Compound, Symmetry, System, experiment, Functional, Remark, Result
Al2SeS, P-6m2, on the lattice of Ga2SeS, -, PBE+D3, -, computed Eg^dir 1.868 eV
Cs4SnPb3Br12 (cesium tin lead bromide), Im-3m, -, -, DFT-PBEsol, -, computed Eg^dir 1.066 eV
CsGeI3, Pnma, -, -, DFT (LDA), doubtful: it includes the strain energy of another functional's geometry, formation enthalpy -1.13 eV per atom
BaGa2H2 (barium gallium hydride), P-3m1, +1.5% uniaxial strain along [0001], unstrained BaGa2H2 (P-3m1): volume 17.40 Å³/atom (diffraction), PET-MAD-S 1.6 (machine-learned potential), -, volume per atom 17.7 Å^3/atom
TaZrCN, P3m1, "+2.4% uniaxial strain along [1-100], other dimensions held", -, DFT-PBEsol, -, average nearest-neighbour interatomic distance 2.264 Å; shortest center-to-vertex distance in the N coordination polyhedron 2.256 Å; maximum first-shell bond length around nitrogen 2.350 Å
Al6PAs3Sb2, P3m1, -, -, DFT-PBE, -, B0 74 GPa
L11 PtCo, -, -1.5% uniaxial strain along [0001], unstrained PtCo (P4/mmm): volume 13.34 Å³/atom (diffraction), DFT-PBEsol, -, volume per atom 12.9 Å^3/atom
Sr2HfRuO6 (strontium hafnium ruthenium oxide), P4/mmm, -, -, DFT-PBE, -, net magnetic moment μ 0.00 μB per atom
Ga2InN2As, P3m1, -, -, DFT-PBE, -, computed energy gap 0.00 eV
FeTeO4, Cmmm, -, -, DFT-PBEsol, not the ground state, formation enthalpy -1.04 eV per atom
Ta4Nb3C7 (tantalum niobium carbide), R3m, "+2% biaxial strain in the (0001) plane, other dimensions held", -, DFT-PBEsol, -, average nearest-neighbour interatomic distance 2.247 Å; shortest center-to-vertex distance in the Ta coordination polyhedron 2.239 Å; maximum first-shell bond length around tantalum 2.256 Å
CoPtNi2Si4, Pm, -, -, DFT-PBEsol, -, mean density of states in a window of roughly ±0.2 eV centred on EF 0.276 states/eV per atom
LiInO2 (lithium indium oxide), P-6m2, -, -, MACE-MPA-0 (machine-learned potential), -, G_VRH 39.93 GPa; aggregate Young's modulus Y (VRH) 107.7 GPa; polycrystalline Poisson's ratio ν (Hill average) 0.348; polycrystalline longitudinal sound velocity 5.871 km s⁻¹; polycrystalline transverse sound velocity 2.835 km s⁻¹; θD^el 405.1 K
HfZrAlN3, P3m1, on the lattice of HfZrCrN3, -, r2SCAN+rVV10, -, computed energy gap 0.00 eV
intermetallic AuIn, R-3m, -, -, rSCAN, -, mean density of states in a window of roughly ±0.2 eV centred on EF 0.333 states/eV per atom; average electron speed at the Fermi level 13.53 10⁵ m/s
TiMo2Si6 (titanium molybdenum silicide), C222, -, -, AM05, -, mean density of states in a window of roughly ±0.2 eV centred on EF 0.391 states/eV per atom
Sb4S3Se3, P2/m, -, "Sb4S3Se3 (alloy, Pnma): band gap 1.33 eV (nanostructure, optical absorption)", PBE+D3(BJ), doubtful: the gap is so narrow that the bands may be crossed or inverted, computed energy gap 0.08 eV
Sc2CO, P-6m2, -, -, SevenNet-0 (machine-learned potential), -, volume per atom 14.5 Å^3/atom
SnTe2 (tin telluride), P63mc, -, -, r2SCAN+D3(BJ), doubtful, mean density of states in a window of roughly ±0.2 eV centred on EF 0.320 states/eV per atom
BaCdBiF (barium cadmium bismuth fluoride), P4/nmm, -2% uniaxial strain along [001], -, DFT-PBE, -, average transverse strain 0.546 %
TiHfZrSr3O9, Amm2, at 5 GPa, -, DFT (LDA), -, a 3.973 Å; b lattice parameter 5.618 Å; lattice parameter c 16.95 Å; mass per unit volume 6.360 g cm⁻³; average nearest-neighbour interatomic distance 2.086 Å; shortest center-to-vertex distance in the Zr coordination polyhedron 2.002 Å
intermetallic La2Mn2Ni, Cmce, -, -, DFT-PBE, -, max. atomic spin moment ms 2.890 μB
NbW3O8 (niobium tungsten oxide), -, two-dimensional (2D) nanosheet, -, RPBE, -, E_vac − EF 6.77 eV
In2BiSbTe6, -, "two-dimensional (2D) nanosheet, -2% uniaxial strain along a shortest lattice vector", -, SCAN, -, E_vac − E_VBM 5.27 eV